DFT results

r²SCAN run on chalcopyrite magnesium germanium diarsenide, (100) in-plane biaxial strain of +2.4% finished: volume = 25.2 Å³ per atom
sX-LDA run on lead monosulfide (PbS) in #38, (001) in-plane biaxial strain of +1.5% finished: calculated Eg = 0.43 eV [lab value: PbS (Fm-3m): band gap = 0.29 eV (at 4.2 K, by infrared absorption spectroscopy, on a natural sample)]
PET-OMat-S (machine-learned potential) run on BaPb3 in R-3m, -1.6% biaxial strain in the (0001) plane finished: volume = 34.2 Å³ per atom
HSE run on LaCe2Sn3Bi6 in #12, [010] axis strained uniaxially by +2% finished: average DOS within approximately ±0.4 eV of the Fermi level = 0.719 states/eV per atom